TiPo (P63/mmc): theory against experiment

### Volume
| source | value | notes |
|---|---|---|
| DFT-LDA | 22.43 Å³/atom | calculated |
| DFT (PBEsol) | 22.55 Å³/atom | calculated |
| N12 | 22.67 Å³/atom | calculated |
| rev-vdW-DF2 | 24.2 Å³/atom | calculated |
| r2SCAN meta-GGA | 26.19 Å³/atom | calculated |
| PET-MAD-S 1.6 (machine-learned potential) | 24.03 Å³/atom | calculated |
| r2SCAN+SOC | 23.55 Å³/atom | calculated |
| HSE06 hybrid DFT | 22.78 Å³/atom | calculated |
| optB88-vdW | 23.71 Å³/atom | calculated |
| BEEF-vdW | 23.98 Å³/atom | calculated |
| measured | 22.66 Å³/atom | diffraction |

### Lattice constant c
| source | value | notes |
|---|---|---|
| DFT (PBEsol) | 7.509 Å | calculated |
| r2SCAN meta-GGA | 7.446 Å | calculated |
| measured | 6.569 Å | diffraction |

### Lattice constant a
| source | value | notes |
|---|---|---|
| r2SCAN meta-GGA | 3.824 Å | calculated |
| DFT (PBEsol) | 3.723 Å | calculated |
| measured | 3.992 Å | NiAs type, 298 K |